DFT results

With LDA, we obtain for BST 50/50 (P4/mmm, No. 123) (biaxial ε∥ = -0.8%, (001) plane) a calculated minimum direct band gap of 1.982 eV. Experiment gives BaSrTi2O6 (alloy, Pm-3m) a smallest direct gap of 3.96 eV (film, optical transmittance).

With r2SCAN, we obtain for CH₃N₃O₂S (P1̄, No. 2) (under 0.5 GPa pressure) a calculated minimum direct band gap of 4.620 eV.

Calculations on potassium gold phosphide (KAu₂P) (I4̄2d, No. 122) (biaxial ε∥ = +0.75%, (001) plane) with B3LYP yield a calculated minimum direct band gap of 1.982 eV.

Calculations on indium gallium arsenide (In₂Ga₃As₅) (Cm, No. 8) with HSE12s yield a calculated minimum direct band gap of 0.931 eV. Experiment gives Ga0.6In0.4As (alloy, F-43m) a band gap of 0.9 eV (polycrystal, direct, n-type, extrapolated to 0 K, optical absorption).

With HSE06, we obtain for strontium titanium nickel arsenide (SrTiNiAs₂) (I4̄m2, No. 119) (remark: doubtful) a calculated minimum direct band gap of 0.599 eV.

With DSH, we obtain for AgBGeS4 (I-4) a calculated minimum direct band gap of 3.516 eV.

With HSE06, we obtain for AlGe₂InO₇ (C2/m, No. 12) a calculated minimum direct band gap of 4.529 eV and a median optical excitation energy of 11.90 eV.

Calculations on BaCaCu4O6 (P21/m) with HSE06 yield a calculated minimum direct band gap of 0.963 eV.

Calculations on F₄H₂Hg (C2/m, No. 12) with rev-vdW-DF2 yield a calculated minimum direct band gap of 3.196 eV.

With HSE06+D3, we obtain for C₆H₁₂ (P2₁/c, No. 14) (under 3 GPa pressure) a calculated minimum direct band gap of 8.640 eV.

With evGW0@r2SCAN, we obtain for ScNbO4 (Cmmm) (+0.8% uniaxial strain along [100]) a calculated minimum direct band gap of 3.909 eV. Experimentally, ScNbO4 (P2/c) has an optical gap of 4.8 eV (from a fit with excitons, not a Tauc plot, at room temperature, by diffuse reflectance, on a powder).

With HSE06, we obtain for magnesium mercury zinc selenide (Mg₂Hg₃Zn₂Se₇) (R3m, No. 160) a calculated minimum direct band gap of 0.909 eV.